Simulation summary

BiMn(BO3)2 (P-1, no. 2) / r²SCAN+U / magnetic moment: 0.00 μB per atom
N (P42/mnm) / DFT-HSE06 / calculated band gap Eg: 9.12 eV; vs measured: N2 (Pa-3): optical gap = 8.5 eV (film, 6 K, VUV absorption)